Simulation summary

crystal  space group  system  theory  remark  result  measured
Na₂H₂OS  Pm, no. 6  +1.6% uniaxial strain along [001], other dimensions held  LDA  -  strain energy E_s 0.319 meV per atom; σ_uniaxial (tensile > 0) 0.609 GPa  -
MnFe6Ni  P4/mmm  -  PBE  -  net magnetization 2.1 μ_B/atom  -
PbS  I4/mmm  -  rev-vdW-DF2  -  shear modulus (VRH average) 31.75 GPa; Young's modulus (Voigt–Reuss–Hill average) 80.28 GPa; C11 141.2 GPa; C12 14.58 GPa; C44 19.38 GPa; E − E_rocksalt 1.70 meV per atom  PbS (Fm-3m): shear modulus 34.3 GPa (isotropic-solid value); PbS (galena, Fm-3m): Young's modulus 71.5 GPa
calcium nitride fluoride (Ca₂NF)  P3̄m1, no. 164  -  PBE  -  conduction-band effective mass 0.36 m_0  -
hexagonal cadmium telluride  -  -  PBE  -  calculated smallest direct gap 0.611 eV  CdTe (P63mc): band gap 1.47 eV (film, UV-Vis absorption)
GeSn₂N₄  P2₁/m, no. 11  -  PBEsol  -  volume 15 Å^3/atom  -
NbZrHf₂O₈  Pmm2, no. 25  +1.5% biaxial strain in the (001) plane, other dimensions held  SevenNet-l3i5 (machine-learned potential)  -  strain energy E_s 8.561 meV per atom; average in-plane stress (tensile positive) 7.820 GPa  -
Zr4AlCd  P-6m2  -  PET-OMAD-S (machine-learned potential)  -  volume 21 Å^3/atom  -
Ag₃Na₃P₂  Pmmm, no. 47  -  PBEsol  -  unit cell dimension a 4.809 Å; b 5.010 Å; lattice constant c 8.148 Å; crystallographic density D_x 3.845 g/cm3; avg. NN distance r_NN 2.598 Å  -
MoTiSr₂O₆  I4/m, no. 87  -  CHGNet 0.3.0 (machine-learned potential)  -  volume 13 Å^3/atom  -
Cs3MnF6  P-1  -  PBE+U  -  heat of formation -3.0 eV atom⁻¹  -
Ga₂NP  P4̄m2, no. 115  -  PBEsol  -  C44 84.29 GPa  -
Ag₅Ge₂  R3̄m, no. 166  -  PBEsol  -  heat of formation 0.1 eV atom⁻¹  -
Sn₂Ge₅Si  I4̄2m, no. 121  -1% biaxial strain in the (001) plane  PBEsol  -  out-of-plane strain ε_⊥ for the (001) orientation 0.861 %  -
barium hafnium sulfide (BaHfS₃)  I4/mcm, no. 140  -  PBEsol  -  crystallographic density D_x 5.723 g/cm3; avg. NN distance r_NN 2.631 Å; unit cell dimension a 6.884 Å; lattice constant c 10.09 Å; closest interatomic contact involving hafnium 2.493 Å  -
Cr₃BSb  Cmcm, no. 63  -  PBE  -  net magnetization 0.0 μ_B/atom  -
Ti₂ZnCaO₆  P4/mmm, no. 123  -  PBEsol  doubtful  directionally averaged hole effective mass (harmonic mean) 1.394 m_0  -
cubic perovskite rubidium zinc fluoride  Pm3̄m, no. 221  +1.5% shear strain between [110] and [001]  HSE06@PBE  -  calculated smallest direct gap 7.440 eV  -
Nb₇MoN₈  P2/m, no. 10  -  PBEsol  -  volume 10 Å^3/atom  -
ZrWMo2N4  P2/m  -  PBEsol  -  volume 10 Å^3/atom  -
quartz (silica)  P3₂21, no. 154  -  revPBE  -  volume 14 Å^3/atom  volume 12.55 Å³/atom (diffraction)
TaWO4  Cmmm  -  LDA  doubtful: it includes the strain energy of another functional's geometry  heat of formation -2.6 eV atom⁻¹  -
ferrite (iron)  -  -2% biaxial strain in the (001) plane  PBE  -  calculated E_gap 0.0 eV  unstrained Fe (Im-3m): band gap 0 eV (a metal, no gap)
ThCr2Si2-type Co₂BaAs₂  -  -  RPBE  -  volume 21 Å^3/atom  -